DFT results

Rb2Sb4O11 [C2/m]; DFT (r2SCAN); gap slope with pressure: 79.4 meV/GPa; theoretical gap slope with log volume: -6.29 eV; theoretical least direct gap slope with log volume: -6.85 eV; hydrostatic bulk modulus: 79.3 GPa
Ta4Rh5Sb5 [I-4]; DFT (r2SCAN); gap slope with pressure: 2.6 meV/GPa; theoretical gap slope with log volume: -0.41 eV; theoretical least direct gap slope with log volume: -0.34 eV; hydrostatic bulk modulus: 158 GPa
Li4Ca(BO3)2 [Pnnm]; DFT (r2SCAN); gap slope with pressure: 60.5 meV/GPa; theoretical gap slope with log volume: -5.19 eV; theoretical least direct gap slope with log volume: -5.36 eV; hydrostatic bulk modulus: 85.8 GPa
BaCuSbSe3 [P21/m]; r2SCAN+rVV10; gap slope with pressure: 65.0 meV/GPa; theoretical gap slope with log volume: -2.99 eV; theoretical least direct gap slope with log volume: -3.19 eV; hydrostatic bulk modulus: 46.0 GPa
antiferroelectric Pb2MgWO6; DFT (r2SCAN); gap slope with pressure: -10.4 meV/GPa; theoretical gap slope with log volume: 1.00 eV; theoretical least direct gap slope with log volume: 1.00 eV; hydrostatic bulk modulus: 95.6 GPa
SrAgF4 [I4/mcm]; DFT (r2SCAN); gap slope with pressure: 5.6 meV/GPa; theoretical gap slope with log volume: -0.38 eV; theoretical least direct gap slope with log volume: -0.40 eV; log moment slope with log volume: 0.06; hydrostatic bulk modulus: 66.9 GPa
Rb3AlO3 [C2/m]; DFT (r2SCAN); gap slope with pressure: 127 meV/GPa; theoretical gap slope with log volume: -5.16 eV; theoretical least direct gap slope with log volume: -5.16 eV; hydrostatic bulk modulus: 40.6 GPa
theophrastite (Ni(OH)2); r2SCAN+U+rVV10; gap slope with pressure: 76.6 meV/GPa; theoretical gap slope with log volume: -4.97 eV; theoretical least direct gap slope with log volume: -5.03 eV; log moment slope with log volume: 0.01; hydrostatic bulk modulus: 64.9 GPa; vs observed: bulk modulus = 88 GPa
Li10N3Cl [P-6m2]; DFT (r2SCAN); gap slope with pressure: 49.1 meV/GPa; theoretical gap slope with log volume: -2.18 eV; theoretical least direct gap slope with log volume: -0.21 eV; hydrostatic bulk modulus: 44.5 GPa
half-Heusler HfNiSi; DFT (r2SCAN); gap slope with pressure: 7.9 meV/GPa; theoretical gap slope with log volume: -1.31 eV; theoretical least direct gap slope with log volume: 0.72 eV; hydrostatic bulk modulus: 166 GPa
CaCuScS3 [Cmcm]; DFT (r2SCAN); gap slope with pressure: -8.0 meV/GPa; theoretical gap slope with log volume: 0.54 eV; theoretical least direct gap slope with log volume: -0.40 eV; hydrostatic bulk modulus: 67.3 GPa
Sr3YCoO6 [R-3c]; r2SCAN+U; gap slope with pressure: 5.5 meV/GPa; theoretical gap slope with log volume: -0.67 eV; theoretical least direct gap slope with log volume: -0.88 eV; hydrostatic bulk modulus: 121 GPa
AgTiO(PO4) [C2/c]; DFT (r2SCAN); gap slope with pressure: -7.7 meV/GPa; theoretical gap slope with log volume: 0.88 eV; theoretical least direct gap slope with log volume: 1.58 eV; hydrostatic bulk modulus: 115 GPa
CsDyS2 [R-3m]; r2SCAN+rVV10 (remark: 4f levels left out); gap slope with pressure: -42.5 meV/GPa; theoretical gap slope with log volume: 2.05 eV; theoretical least direct gap slope with log volume: 1.62 eV; hydrostatic bulk modulus: 48.3 GPa
LaBi3S6 [P21/m]; r2SCAN+rVV10; gap slope with pressure: 14.5 meV/GPa; theoretical gap slope with log volume: -0.67 eV; theoretical least direct gap slope with log volume: -1.04 eV; hydrostatic bulk modulus: 46.2 GPa
Nd2O2Te [I4/mmm]; DFT (r2SCAN) (remark: 4f levels left out); gap slope with pressure: 26.9 meV/GPa; theoretical gap slope with log volume: -2.08 eV; hydrostatic bulk modulus: 77.3 GPa
C4H4BrN2O3Rb [P21/c]; r2SCAN+rVV10; gap slope with pressure: -13.4 meV/GPa; theoretical gap slope with log volume: 0.21 eV; theoretical least direct gap slope with log volume: 0.13 eV; hydrostatic bulk modulus: 15.3 GPa
GdAl3(BO3)4 [R32]; DFT (r2SCAN); gap slope with pressure: 31.5 meV/GPa; theoretical gap slope with log volume: -6.12 eV; log moment slope with log volume: 0.01; hydrostatic bulk modulus: 194 GPa
herbertsmithite (Cu3Zn(OH)6Cl2); DFT (r2SCAN); gap slope with pressure: 8.1 meV/GPa; theoretical gap slope with log volume: -0.60 eV; theoretical least direct gap slope with log volume: -0.60 eV; log moment slope with log volume: -0.01; hydrostatic bulk modulus: 73.7 GPa
LaAlTeO6 [P-31c]; DFT (r2SCAN); gap slope with pressure: 41.6 meV/GPa; theoretical gap slope with log volume: -6.13 eV; theoretical least direct gap slope with log volume: -6.80 eV; hydrostatic bulk modulus: 148 GPa
RbCO2N5 [Cc]; DFT (r2SCAN); gap slope with pressure: -9.6 meV/GPa; theoretical gap slope with log volume: 0.14 eV; theoretical least direct gap slope with log volume: 0.53 eV; hydrostatic bulk modulus: 14.8 GPa
K5H3S5O14 [C2/m]; DFT (r2SCAN); gap slope with pressure: 84.5 meV/GPa; theoretical gap slope with log volume: -1.73 eV; theoretical least direct gap slope with log volume: -1.80 eV; hydrostatic bulk modulus: 20.5 GPa
Pb3SnTe4 [Pm-3m]; r2SCAN+rVV10; gap slope with pressure: -71.1 meV/GPa; theoretical gap slope with log volume: 3.22 eV; theoretical least direct gap slope with log volume: 3.22 eV; hydrostatic bulk modulus: 45.3 GPa
C18H12N6O4Zn [C2]; r2SCAN+rVV10; gap slope with pressure: -155 meV/GPa; theoretical gap slope with log volume: 2.40 eV; theoretical least direct gap slope with log volume: 2.27 eV; hydrostatic bulk modulus: 15.5 GPa
La3YO6 [R-3]; DFT (r2SCAN); gap slope with pressure: 21.9 meV/GPa; theoretical gap slope with log volume: -2.73 eV; theoretical least direct gap slope with log volume: -2.59 eV; hydrostatic bulk modulus: 125 GPa
SrZnFe(PO4)2 [P-1]; r2SCAN+U; gap slope with pressure: 10.1 meV/GPa; theoretical gap slope with log volume: -0.87 eV; theoretical least direct gap slope with log volume: -0.91 eV; log moment slope with log volume: 0.01; hydrostatic bulk modulus: 86.3 GPa
Mn3O4F2 [P-1]; r2SCAN+U; gap slope with pressure: 2.1 meV/GPa; theoretical gap slope with log volume: -0.39 eV; log moment slope with log volume: 0.33; hydrostatic bulk modulus: 186 GPa
Rb2ZrSeS2 [Cmcm]; r2SCAN+rVV10; gap slope with pressure: -54.6 meV/GPa; theoretical gap slope with log volume: 1.36 eV; theoretical least direct gap slope with log volume: 1.36 eV; hydrostatic bulk modulus: 25.0 GPa
aragonite CaCO3; DFT (r2SCAN); gap slope with pressure: -2.1 meV/GPa; theoretical gap slope with log volume: 0.16 eV; theoretical least direct gap slope with log volume: 0.13 eV; hydrostatic bulk modulus: 75.2 GPa; vs observed: bulk modulus = 65.4 GPa (aragonite, powder, 298 K, high-pressure synchrotron X-ray diffraction)
TlCrO3 [Pnma]; r2SCAN+U; gap slope with pressure: 3.4 meV/GPa; theoretical gap slope with log volume: -0.67 eV; theoretical least direct gap slope with log volume: 0.85 eV; log moment slope with log volume: 0.24; hydrostatic bulk modulus: 196 GPa
Ba6Mn5O15 [R32]; r2SCAN+U; gap slope with pressure: 3.9 meV/GPa; theoretical gap slope with log volume: -0.40 eV; theoretical least direct gap slope with log volume: -0.46 eV; log moment slope with log volume: 0.27; hydrostatic bulk modulus: 104 GPa
C6H8Ag2N4O6S [P-1]; r2SCAN+rVV10; gap slope with pressure: 2.4 meV/GPa; theoretical gap slope with log volume: -0.05 eV; theoretical least direct gap slope with log volume: -0.25 eV; hydrostatic bulk modulus: 22.1 GPa